Computed values

H-terminated Si(111) (one H per surface Si atom), reaction Si-H* + AlMe3 → Si-AlMe2* + CH4 (ligand exchange on a hydrogen-ended surface), 1.15 nm² cell | transition-state theory on HSE06-D3(BJ)//r2SCAN+rVV10 with a CCSD(T) cluster correction (remark: not checked against measurements) | log10 of the rate of crossing the barrier in s⁻¹ (from the gas at 1 Torr, per free site, 100 °C) -11.6 | log10 of the rate of crossing the barrier in s⁻¹ (from the gas at 1 Torr, per free site, 200 °C) -9.1 | log10 of the rate of crossing the barrier in s⁻¹ (from the gas at 1 Torr, per free site, 300 °C) -7.4 | log10 of the rate of crossing the barrier in s⁻¹ (from the gas at 1 Torr, per free site, 400 °C) -6.3 | log10 of the rate constant of crossing the barrier in s⁻¹ (from the adsorbed state, 100 °C) -5.9 | log10 of the rate constant of crossing the barrier in s⁻¹ (from the adsorbed state, 200 °C) -2.2
methyl-terminated amorphous SiO2 with residual OH (2.8 Si-CH3 and 1.4 OH per nm²), a model of SiOCH, dichlorobis(cyclopentadienyl)hafnium adsorbed, 1.45 nm² cell | ωB97M-V//r2SCAN+rVV10 (remark: not checked against measurements; one patch of a glass that a learned potential made; the slab may have a lower form) | molecular adsorption energy (negative if bound) -0.97 eV
hexagonal vanadium aluminium carbide (P6_3/mmc, No. 194) | r2SCAN meta-GGA | formation energy -0.6 eV per atom [experiment: formation enthalpy -0.488 eV per atom (give or take 0.037, at 298 K, from a reaction's equilibrium temperature)]
amorphous InGaZnO4 (cooled at 270 K/ps), Ga atom (with a share of the trapped electrons; neighbours O at 1.86, 1.86 and 1.88 Å; nearest metal Zn at 2.45 Å; 1.96 Å from the defect) at an O vacancy (charge 0; the missing O was bonded to 1 In, 1 Ga and 1 Zn; nearest metals Zn at 1.3 Å, Ga at 2.0 Å, In at 2.4 Å, Ga at 3.2 Å and Ga at 3.5 Å) | r2SCAN ΔSCF (remark: not checked against measurements; a learned potential made the glass) | core-level Ga 2p binding-energy shift (relative to its element's mean in the defect-free film) -0.37 eV